Calculated properties

Crystal, Space group, Case, Method, Remark, Result, expt.
LiHfRhSn, F-43m, -, DFT-LDA, doubtful, mh* (harmonic average over directions) 0.656 m_0, -
C6H4BrNO, P21, -, optPBE-vdW, -, calculated electronic band gap 0.68 eV, -
wurtzite carborundum, -, input structure: wurtzite (B4), r2SCAN-L, -, structural energy difference relative to the P63mc form 5.10 meV/atom, -
Cs2CeI6, Fm-3m, -, MS-B86bl, -, heat of formation -1.45 eV/atom, -
Li2PbF6 (lithium hexafluoroplumbate(IV)), R3, -, DFT (r2SCAN), -, calculated electronic band gap 4.01 eV, -
BaCu2P2, P4/nmm, (001) plane strained biaxially by +3%, MS-B86bl, -, DOS within ~0.2 eV of EF 0.416 states/eV per atom, -
YLa3O6, R-3, -, DFT (PBEsol), -, elastic tensor component C33 114.2 GPa; elastic tensor component C44 45.33 GPa; Poisson's ratio from the Hill-averaged bulk and shear moduli 0.279; polycrystalline P-wave velocity 5.356 km/s; isotropic aggregate VS 2.966 km/s; Debye temperature from elastic constants 380.4 K, -
LaFe2Ga, P63/mmc, -, DFT (PBEsol), -, crystallographic density Dx 7.226 g/cm³; mean NN distance 2.470 angstrom; unit-cell edge length a 4.178 angstrom; average of the 6 shortest interatomic distances from the Ga site 2.420 angstrom, -
Co3CuNi4, Cm, (001) plane strained biaxially by +1.5%, DFT (PBEsol), -, magnetic moment per atom 0.92 μ_B/atom, -
ordered Sr0.5Ca0.5FeO2, I4/mmm, -, AM05, doubtful: it includes the strain energy of another functional's geometry, heat of formation -1.99 eV/atom, -
Ta2O5 (ditantalum pentoxide), C2/m, "ε_[100] = +2.4%, uniaxial", DFT (PBEsol), -, atomic volume 18.3 Å³/atom, unstrained Ta2O5 (Pmmm): volume 12.73 Å³/atom (diffraction)
C12H6Se6, C2/c, at 6 GPa, HSE06+D3(BJ), doubtful: the cell isn't fully relaxed, "calculated direct gap Eg,dir 1.362 eV", -
CsRb2Au3Sb2, R-3m, at the lattice parameters of CsK2Au3Sb2, hybrid DFT (HSE06), -, strong-absorption onset (α = 10 μm⁻¹) 2.269 eV; reflectivity at 589 nm 32.06 %; index of refraction n for 589 nm light 3.600; k (589 nm) 0.181; index of refraction n for 193 nm light 1.254; k (193 nm) 1.296, -
NbV2Se4Te2, P3m1, -, rev-vdW-DF2, -, magnetic moment per atom 0.26 μ_B/atom, -
SnPtS2Se2, Pm, -, MACE-MPA-0+D3(BJ) (machine-learned potential), doubtful: it relaxed to a cell whose proportions differ from the given one's by over 8%, G_VRH 21.07 GPa; E_VRH 54.61 GPa; Poisson's ratio from the Hill-averaged bulk and shear moduli 0.296, -
SrMgPt2Si2, P-3m1, -, OFR2, doubtful: it includes the strain energy of another functional's geometry, heat of formation -0.85 eV/atom, -
LuGaO3, Pm-3m, -, HSE06+BSE, -, n(589 nm) with excitonic effects 2.261, -
NaBrF2, R-3m, at 5 GPa, DFT (PBEsol), -, calculated electronic band gap 1.04 eV, -
WAu2Ni2, C2/m, -, MACE-MPA-0 (machine-learned potential), -, incompressibility 211 GPa, -
K2CdSiTe4, I-42m, I-42m order with 33% unlike pairs, DFT-LDA, doubtful: it includes the strain energy of another functional's geometry, heat of formation -0.53 eV/atom, -
IrAlO4, I41md, at 10 GPa, SevenNet-0 (machine-learned potential), -, atomic volume 9.7 Å³/atom, -
SrZn2F6, C2/m, -, DFT (r2SCAN), -, electron effective mass m* 0.55 m_0, -
Ti3Al4, I4/mmm, -, AM05, -, atomic volume 15.9 Å³/atom, -
ZrAl3-type Pd3In, I4/mmm, (001) plane strained biaxially by +0.5%, DFT (r2SCAN), -, calculated electronic band gap 0.00 eV, -